We ran GGA-PBEsol on tetragonal Al5PtNi2 (I4/mmm) and found that its theoretical density is 7.011 g cm⁻³, its average nearest-neighbour interatomic distance is 2.506 Å, its lattice parameter a is 3.845 Å, its c is 14.33 Å and its mean bond length between the Al site and its 12 nearest neighbours is 2.681 Å.

When monoclinic RbAuH2S2 (Pm) is calculated with r2SCAN meta-GGA, the theoretical density is 4.388 g cm⁻³, the average nearest-neighbour interatomic distance is 1.806 Å, the b is 4.493 Å, the c is 6.437 Å, the β (conventional cell) is 103.0 ° and the mean bond length between the Rb site and its 12 nearest neighbours is 3.423 Å.

We ran r2SCAN meta-GGA on tetragonal PbLaN (P4/nmm) and found that its theoretical density is 7.591 g cm⁻³, its average nearest-neighbour interatomic distance is 2.686 Å, its lattice parameter a is 4.257 Å, its c is 8.692 Å and its mean bond length between the Pb site and its 9 nearest neighbours is 3.677 Å.

We ran GGA-PBEsol on YRu3B2 (P6/mmm) and found that its theoretical density is 8.906 g cm⁻³, its average nearest-neighbour interatomic distance is 2.310 Å, its lattice parameter a is 5.452 Å, its c is 2.996 Å and its mean bond length between the Y site and its 20 nearest neighbours is 3.110 Å. When YRu3B2 (P6/mmm) is measured, a = 5.471, c = 3.027 Å (295 K, powder X-ray diffraction).

When trigonal CsHgAlCl6 (P312) is calculated with HSE06 hybrid DFT, the theoretical density is 3.245 g cm⁻³, the average nearest-neighbour interatomic distance is 2.505 Å, the lattice parameter a is 6.624 Å, the c is 7.718 Å and the mean bond length between the Al site and its 6 nearest neighbours is 2.338 Å.

When tetragonal TaTiCo4Mo2 (P-4m2) is calculated with r2SCAN meta-GGA, the theoretical density is 10.50 g cm⁻³, the average nearest-neighbour interatomic distance is 2.549 Å, the lattice parameter a is 4.184 Å, the c is 5.928 Å and the mean bond length between the Ti site and its 8 nearest neighbours is 2.545 Å.

We ran HSE06+D3 on trigonal CuGaP2Se6 (P-31c) and found that its theoretical density is 4.875 g cm⁻³, its average nearest-neighbour interatomic distance is 2.279 Å, its lattice parameter a is 6.242 Å, its c is 13.51 Å and its mean bond length between the Cu site and its 6 nearest neighbours is 2.693 Å.

We ran GGA-PBEsol on cubic neptunium (Im-3m) and found that its theoretical density is 23.32 g cm⁻³, its average nearest-neighbour interatomic distance is 2.799 Å, its lattice parameter a is 3.232 Å and its closest interatomic contact involving neptunium is 2.799 Å. Measurements on Np (Pnma) find a density of 20.4 g/cm³ (298 K).

When tetragonal AgCuHgPbS4 (I-4) is calculated with r2SCAN meta-GGA, the theoretical density is 6.178 g cm⁻³, the average nearest-neighbour interatomic distance is 2.387 Å, the lattice parameter a is 5.814 Å, the c is 11.25 Å and the mean bond length between the Pb site and its 4 nearest neighbours is 2.584 Å.

We ran r2SCAN meta-GGA on orthorhombic PtGeO (Pca21) and found that its theoretical density is 11.25 g cm⁻³, its average nearest-neighbour interatomic distance is 1.979 Å, its lattice parameter a is 5.513 Å, its b is 5.543 Å, its c is 5.483 Å and its mean bond length between the O site and its 4 nearest neighbours is 2.192 Å.

We ran r2SCAN meta-GGA on Zr2RuGe2 (P4/mbm) and found that its theoretical density is 8.151 g cm⁻³, its average nearest-neighbour interatomic distance is 2.590 Å, its lattice parameter a is 6.474 Å, its c is 4.168 Å and its mean bond length between the Zr site and its 15 nearest neighbours is 3.097 Å.

We ran r2SCAN meta-GGA on BaAgIn6 (P4/mmm) and found that its theoretical density is 6.976 g cm⁻³, its average nearest-neighbour interatomic distance is 2.992 Å, its lattice parameter a is 4.997 Å, its c is 8.906 Å and its mean bond length between the In site and its 5 nearest neighbours is 2.932 Å.

We ran r2SCAN meta-GGA on rhombohedral HfTa2CrC3 (R3m) and found that its theoretical density is 12.41 g cm⁻³, its average nearest-neighbour interatomic distance is 2.160 Å, its lattice parameter a is 3.143 Å, its c is 29.48 Å and its mean bond length between the Cr site and its 3 nearest neighbours is 2.012 Å.

When monoclinic V2ReS3Se3 (Cm) is calculated with r2SCAN+D3(BJ), the theoretical density is 6.166 g cm⁻³, the average nearest-neighbour interatomic distance is 2.376 Å, the lattice parameter a is 12.70 Å, the b is 3.196 Å, the c is 9.715 Å and the β (conventional cell) is 122.0 °.

We ran r2SCAN meta-GGA on rhombohedral Y3Ni3Mg2N2 (R-3m) and found that its theoretical density is 5.144 g cm⁻³, its average nearest-neighbour interatomic distance is 2.167 Å, its lattice parameter a is 6.583 Å, its c is 26.80 Å and its mean first-shell distance at the Mg site is 2.530 Å.

We ran r2SCAN meta-GGA on rhombohedral copper indium ditelluride (R3m) and found that its theoretical density is 5.944 g cm⁻³, its average nearest-neighbour interatomic distance is 2.644 Å, its lattice parameter a is 4.393 Å, its c is 21.74 Å and its closest interatomic contact involving copper is 2.582 Å. As measured, CuInTe2 (chalcopyrite, I-42d) has a density of 6.1 g/cm³.

We ran r2SCAN meta-GGA on tetragonal Ba2CuCd4Al3 (P-4m2) and found that its theoretical density is 5.689 g cm⁻³, its average nearest-neighbour interatomic distance is 2.922 Å, its lattice parameter a is 4.792 Å, its c is 11.04 Å and its mean bond length between the Cu site and its 4 nearest neighbours is 2.713 Å.

We ran r2SCAN meta-GGA on Cd2SSe (P4/mmm) and found that its theoretical density is 6.406 g cm⁻³, its average nearest-neighbour interatomic distance is 2.789 Å, its lattice parameter a is 3.951 Å, its c is 5.578 Å and its mean bond length between the Cd site and its 6 nearest neighbours is 2.792 Å.

We ran GGA-PBEsol on trigonal Fe3Co2 (P-3m1) and found that its theoretical density is 7.743 g cm⁻³, its average nearest-neighbour interatomic distance is 2.323 Å, its lattice parameter a is 3.858 Å, its c is 4.749 Å and its mean bond length between the Co site and its 11 nearest neighbours is 2.462 Å.

We ran r2SCAN+rVV10 on rhombohedral tetraphosphorus triselenide (R-3m) and found that its theoretical density is 4.162 g cm⁻³, its average nearest-neighbour interatomic distance is 2.471 Å, its lattice parameter a is 3.532 Å and its mean first-shell distance at the P site is 2.493 Å.

We ran GGA-PBEsol on orthorhombic Ir3PdNi4 (Pmm2) and found that its theoretical density is 15.33 g cm⁻³, its average nearest-neighbour interatomic distance is 2.485 Å, its lattice parameter a is 2.645 Å, its b is 3.625 Å, its c is 10.37 Å and its mean bond length between the Ir site and its 12 nearest neighbours is 2.615 Å.

When orthorhombic Mg3S2Te (Immm) is calculated with r2SCAN meta-GGA, the theoretical density is 3.581 g cm⁻³, the average nearest-neighbour interatomic distance is 2.614 Å, the lattice parameter a is 3.837 Å, the b is 5.517 Å, the c is 11.59 Å and the mean bond length between the Mg site and its 6 nearest neighbours is 2.740 Å.

We ran r2SCAN meta-GGA on Y2Mn3CoGe4 (P-4m2) and found that its theoretical density is 6.530 g cm⁻³, its average nearest-neighbour interatomic distance is 2.603 Å, its lattice parameter a is 4.036 Å, its c is 10.80 Å and its mean bond length between the Ge site and its 5 nearest neighbours is 2.490 Å.

We ran r2SCAN meta-GGA on monoclinic SrMgNiPdSi2 (P21/m) and found that its theoretical density is 5.001 g cm⁻³, its average nearest-neighbour interatomic distance is 2.570 Å, its lattice parameter a is 7.249 Å, its b is 4.191 Å, its c is 7.283 Å and its β (conventional cell) is 90.10 °.

We ran GGA-PBEsol on orthorhombic La4CSeS (Imma) and found that its theoretical density is 5.740 g cm⁻³, its average nearest-neighbour interatomic distance is 2.735 Å, its lattice parameter a is 7.922 Å, its b is 11.60 Å, its c is 8.544 Å and its mean first-shell distance at the La site is 2.835 Å.

We ran r2SCAN+rVV10 on trigonal Sn2In2Te5 (P3m1) (P3m1 ordering, 21% unlike pairs) and found that its theoretical density is 6.465 g cm⁻³, its average nearest-neighbour interatomic distance is 2.990 Å, its lattice parameter a is 4.327 Å and its c is 35.02 Å.

We ran GGA-PBEsol on CrAg5 (Cmmm) and found that its theoretical density is 9.924 g cm⁻³, its average nearest-neighbour interatomic distance is 2.841 Å, its lattice parameter a is 4.056 Å, its b is 12.10 Å, its c is 4.031 Å and its mean bond length between the Ag site and its 12 nearest neighbours is 2.859 Å.

We ran GGA-PBEsol on monoclinic ZrNiSi3 (P2/m) and found that its theoretical density is 5.270 g cm⁻³, its average nearest-neighbour interatomic distance is 2.321 Å, its lattice parameter a is 3.872 Å, its b is 3.774 Å, its c is 10.29 Å and its β (conventional cell) is 100.8 °.

When tetragonal Rh6AgAuZn4 (I4/mmm) is calculated with r2SCAN meta-GGA, the theoretical density is 11.61 g cm⁻³, the average nearest-neighbour interatomic distance is 2.599 Å, the lattice parameter a is 4.194 Å, the c is 19.25 Å and the mean first-shell distance at the Rh site is 2.772 Å.

We ran r2SCAN meta-GGA on monoclinic Cd2V3O8 (C2/m) and found that its theoretical density is 5.476 g cm⁻³, its average nearest-neighbour interatomic distance is 1.917 Å, its lattice parameter a is 10.98 Å, its b is 6.097 Å, its c is 4.896 Å and its β (conventional cell) is 110.7 °.

When tetragonal LiBa2PtO6 (P4/mmm) (P4/mmm ordering, 67% unlike pairs) is calculated with r2SCAN meta-GGA, the theoretical density is 7.087 g cm⁻³ and the average nearest-neighbour interatomic distance is 2.149 Å.

We ran r2SCAN meta-GGA on VWZr2C4 (R-3m) and found that its theoretical density is 8.603 g cm⁻³, its average nearest-neighbour interatomic distance is 2.204 Å, its lattice parameter a is 3.163 Å, its c is 31.09 Å and its mean bond length between the Zr site and its 6 nearest neighbours is 2.306 Å.